First-principles data

Crystal	Symmetry	Case	Method	Result	measured
Cu2FeSc8	#12	-	r²SCAN	lattice parameter along the a axis 15.69 angstrom; b-axis lattice constant 4.753 angstrom; c-axis lattice parameter 6.200 angstrom	-
LaPt4Zn6	P-6m2	-	r²SCAN	lattice parameter along the a axis 7.274 angstrom; c-axis lattice parameter 4.062 angstrom	-
Al2Sc9Zr	#123	-	r²SCAN	lattice parameter along the a axis 4.463 angstrom; c-axis lattice parameter 13.61 angstrom	-
AlFeGe	#107	Sb replacing Ge, substitution level 1/9	r²SCAN	lattice parameter along the a axis 3.196 angstrom; c-axis lattice parameter 7.853 angstrom; average distance from the dopant site to its 10 nearest neighbors 2.666 angstrom; relative change in volume per atom 2.984 %	-
Mg2Zn3S4Se	Imm2	-	HSE	lattice parameter along the a axis 3.932 angstrom; b-axis lattice constant 3.944 angstrom; c-axis lattice parameter 27.96 angstrom; calculated density 3.462 g cm⁻³; average nearest-neighbor distance 2.392 angstrom; minimum distance between any two atoms 2.366 angstrom	-
AlBiO6Sr2	#87	-	r²SCAN	lattice parameter along the a axis 5.570 angstrom; c-axis lattice parameter 8.068 angstrom	-
Al2InIr3	#123	-	r²SCAN	lattice parameter along the a axis 2.985 angstrom; c-axis lattice parameter 9.799 angstrom	-
perovskite CaO3Ru	-	-	GGA-PBEsol	lattice parameter along the a axis 5.534 angstrom; b-axis lattice constant 7.605 angstrom; c-axis lattice parameter 5.269 angstrom; calculated density 5.666 g cm⁻³; average nearest-neighbor distance 2.037 angstrom; Ca–neighbour distance averaged over the 8 closest atoms 2.446 angstrom	a = 5.533, b = 7.663, c = 5.357 Å (powder X-ray diffraction, on the paper's own axes)
Cu7GaAl4	P-1	-	r²SCAN	lattice parameter along the a axis 4.644 angstrom; b-axis lattice constant 5.182 angstrom; c-axis lattice parameter 6.504 angstrom	-
Ag2CuS4Sn	#82	Bi replacing Sn, substitution level 1/4	r²SCAN	lattice parameter along the a axis 5.723 angstrom; c-axis lattice parameter 10.96 angstrom; average distance from the dopant site to its 4 nearest neighbors 2.573 angstrom; relative change in volume per atom 1.164 %	-
InAl4N5	I4/m	-	HSE	lattice parameter along the a axis 6.592 angstrom; c-axis lattice parameter 4.211 angstrom; calculated density 5.313 g cm⁻³; average nearest-neighbor distance 1.988 angstrom; In–neighbour distance averaged over the 6 closest atoms 2.179 angstrom	-
AlMn	#123	Ga replacing Al, doped with 10% gallium	GGA-PBEsol	lattice parameter along the a axis 2.721 angstrom; c-axis lattice parameter 3.441 angstrom; average distance from the dopant site to its 12 nearest neighbors 2.628 angstrom; relative change in volume per atom -0.066 %	-
Zr5CN4	Immm	-	r²SCAN	lattice parameter along the a axis 3.262 angstrom; b-axis lattice constant 4.609 angstrom; c-axis lattice parameter 16.31 angstrom	-
AuZnZr2	#139	Mg replacing Zn, substitution level 1/8	r²SCAN	lattice parameter along the a axis 4.281 angstrom; c-axis lattice parameter 8.317 angstrom; average distance from the dopant site to its 12 nearest neighbors 3.036 angstrom; relative change in volume per atom 0.918 %	-
rhombohedral Bi2Te3	#166	-	r2SCAN+D3(BJ)	lattice parameter along the a axis 4.393 angstrom; c-axis lattice parameter 31.61 angstrom	a = 4.35, c = 30.3 Å (Sb2Te3 type)
Cd4SSe2Te	#160	-	r²SCAN	lattice parameter along the a axis 4.367 angstrom; c-axis lattice parameter 42.86 angstrom	-
Ga6PdRu5	#71	-	r²SCAN	lattice parameter along the a axis 4.246 angstrom; b-axis lattice constant 6.024 angstrom; c-axis lattice parameter 12.75 angstrom; calculated density 10.49 g cm⁻³; average nearest-neighbor distance 2.568 angstrom; minimum distance between any two atoms 2.559 angstrom	-
AlIrMo5Ru	#25	-	r²SCAN	lattice parameter along the a axis 4.908 angstrom; b-axis lattice constant 4.932 angstrom; c-axis lattice parameter 4.958 angstrom	-
Ni4PtSc5	#123	-	r²SCAN	lattice parameter along the a axis 3.191 angstrom; c-axis lattice parameter 15.76 angstrom	-
AuPd2Pt9	#123	Zn replacing Pt (site 3 of 4), substitution level 1/36	r²SCAN	lattice parameter along the a axis 3.950 angstrom; c-axis lattice parameter 11.80 angstrom; average distance from the dopant site to its 12 nearest neighbors 2.749 angstrom; relative change in volume per atom -0.235 %	-
Co2Ge2Ni	#51	In replacing Ge (9-fold site), substitution level 1/12	r²SCAN	lattice parameter along the a axis 4.959 angstrom; b-axis lattice constant 3.761 angstrom; c-axis lattice parameter 6.673 angstrom; average distance from the dopant site to its 9 nearest neighbors 2.590 angstrom; relative change in volume per atom 1.735 %	-
MgSc3Zn	-	(010) film, about 10 Å thick ({001} on the underlying tetragonal axes)	GGA-PBEsol	lattice parameter along the a axis 4.677 angstrom; b-axis lattice constant 4.683 angstrom; average nearest-neighbor distance 2.911 angstrom; vertical height h between the lowest and highest atoms 7.000 angstrom	-
AuLaSb	#194	As replacing Sb, substitution level 1/12	r²SCAN	lattice parameter along the a axis 4.672 angstrom; c-axis lattice parameter 17.08 angstrom; average distance from the dopant site to its 3 nearest neighbors 2.755 angstrom; relative change in volume per atom -0.909 %	-
HfMoSi	P31m	Nb substituting for Mo, 1 in 9	r²SCAN	lattice parameter along the a axis 7.036 angstrom; c-axis lattice parameter 3.474 angstrom; average distance from the dopant site to its 4 nearest neighbors 2.616 angstrom; relative change in volume per atom 0.838 %	-
Hf2CSn	R-3m	-	r²SCAN	lattice parameter along the a axis 3.350 angstrom; c-axis lattice parameter 21.64 angstrom	-
BCaIr	#12	-	r²SCAN	lattice parameter along the a axis 6.990 angstrom; b-axis lattice constant 8.902 angstrom; c-axis lattice parameter 6.920 angstrom; calculated density 7.500 g cm⁻³; average nearest-neighbor distance 2.336 angstrom; conventional unit cell angle β 90.61 degrees	-
α-O5V2	#59	P replacing O (2-fold site), substitution level 1/20	r²SCAN	lattice parameter along the a axis 3.576 angstrom; b-axis lattice constant 11.86 angstrom; c-axis lattice parameter 4.261 angstrom; average distance from the dopant site to its 2 nearest neighbors 2.368 angstrom; relative change in volume per atom 2.823 %	-
ScTe	#194	Ta replacing Sc, substitution level 1/16	r²SCAN	lattice parameter along the a axis 4.099 angstrom; c-axis lattice parameter 13.83 angstrom; average distance from the dopant site to its 6 nearest neighbors 2.943 angstrom; relative change in volume per atom -0.969 %	-
Ca3LaPt8	#8	-	r²SCAN	lattice parameter along the a axis 9.422 angstrom; b-axis lattice constant 5.441 angstrom; c-axis lattice parameter 9.433 angstrom	-
cubic double perovskite AlO6Sr2Ta	-	Pb replacing Ta, substitution level 1/4	GGA-PBEsol	lattice parameter along the a axis 7.825 angstrom; average distance from the dopant site to its 6 nearest neighbors 2.112 angstrom; relative change in volume per atom 2.154 %	-
Ge8MoNb2Ta	#6	Ga replacing Ge (site 1 of 8), substitution level 1/16	r²SCAN	lattice parameter along the a axis 6.469 angstrom; b-axis lattice constant 3.471 angstrom; c-axis lattice parameter 8.907 angstrom; average distance from the dopant site to its 7 nearest neighbors 2.758 angstrom; relative change in volume per atom 0.200 %	-
Ga6InP7	#1	-	r²SCAN	lattice parameter along the a axis 5.517 angstrom; b-axis lattice constant 6.750 angstrom; c-axis lattice parameter 8.722 angstrom	-